When the (001) surface of MgV10Cu7 (C2/m) is calculated with RPBE, the RPBE molecular adsorption energy of CO2 is -0.25 eV.

We ran r2SCAN meta-GGA on orthorhombic Rh3Ni2Si3 (Pbam) and found that its ρ is 8.49 g/cm3, its cohesive energy is 5.59 eV per atom and its DOS at the Fermi level is 0.501 per eV per atom.

We ran r2SCAN meta-GGA on rhombohedral Al3VZr2 (R-3m) and found that its ρ is 4.86 g/cm3, its decomposition energy ΔEd (compound minus competing phases) is -28 meV/atom, its cohesive energy is 5.00 eV per atom and its DOS at the Fermi level is 0.22 per eV per atom.

We ran HSE06+D3 on orthorhombic ordered W0.5Mo0.5SeS (Cmc21) and found that its formation energy per atom is -0.78 eV per atom.

When monoclinic PbTl2Cs2 (C2/c) is calculated with r2SCAN meta-GGA, the ρ is 6.39 g/cm3, the decomposition energy ΔEd (compound minus competing phases) is 31 meV/atom, the cohesive energy is 1.91 eV per atom and the DOS at the Fermi level is 0.24 per eV per atom.

Experimentally, TiO2 (anatase, I41/amd) has a smallest direct gap of 3.98 eV (experiment quoted from earlier work). When baddeleyite-type TiO2 is calculated with HSE06 hybrid DFT, the computed minimum vertical gap between the valence and conduction bands is 3.93 eV.

When orthorhombic Sc3Sb2Se (Immm) is calculated with r2SCAN+rVV10, the V/N is 23.5 Å³/atom.

When orthorhombic VCrLiO4 (Imma) is calculated with r2SCAN+U (remark: the magnetic order is undecided), the maximum on-site magnetic moment is 2.40 Bohr magnetons, the saturation magnetic polarisation Js is 0.00 T and the magnetic energy difference ΔE = E_other − EFM (lowest-energy other order) is -16 meV per magnetic atom.

When orthorhombic WBe3O4N4F4 (Pna21) is calculated with r2SCAN meta-GGA, the V/N is 13.2 Å³/atom.

When the monoclinic Mo6HfK8O24 (100) surface (P21/c) is calculated with r2SCAN meta-GGA, the cation-site H2O adsorption energy is -0.76 eV, the cation-site NH3 adsorption energy is -0.52 eV and the adsorption energy difference (H2O minus NH3) at a metal or metalloid cation site is -0.24 eV.

We ran r2SCAN+rVV10 on SrTh3Sb2 (P4/nmm) and found that its weighted surface energy of the Wulff shape is 0.83 J m⁻², its relative area of the most exposed facet family in the Wulff construction is 46 %, its flatness of the equilibrium crystal habit is 1.93, its particle elongation (Gibbs–Wulff construction) is 1, its sphericity of the Wulff shape is 0.85 and its formation energy E_f of 5 nm NPs is -0.585 eV per atom.

We ran DFT (PBEsol) on the hexagonal SnNi2 (11-20) surface (P63/mmc) (NM calculation) and found that its work function Φ is 4.64 eV.

When tetragonal Pb5La8Sb (I-4) is calculated with r2SCAN+rVV10, the particle elongation (Gibbs–Wulff construction) is 1, the flatness of the equilibrium crystal habit is 1, the weighted surface energy of the Wulff shape is 1.04 J m⁻², the formation energy E_f of 5 nm NPs is -0.651 eV per atom and the sphericity of the Wulff shape is 0.98.

In experiments on Ho (P63/mmc), the density is 8.8 g/cm³ (hcp). We ran r2SCAN meta-GGA on hcp Ho and found that its ρ is 8.66 g/cm3 and its DOS at the Fermi level is 0.851 per eV per atom.

When the V_Nd^× defect in triclinic Nd28C2O41 (P-1) is calculated with r2SCAN meta-GGA (remark: 4f moments left out), the change in total supercell magnetisation on introducing a vacancy is 1 Bohr magnetons.

We ran r2SCAN meta-GGA on trigonal Co3Y2Si6 (P-3m1) and found that its lowest Drude plasma frequency in any crystal direction is 2.09 eV, its intraband plasma frequency maximised over crystal directions is 4.02 eV, its Drude plasma frequency for E ∥ a is 4.02 eV, its intraband plasma frequency for b-axis polarisation is 4.02 eV, its Drude plasma frequency for E ∥ c is 2.09 eV and its root mean square Fermi velocity is 4.77 10⁵ m/s.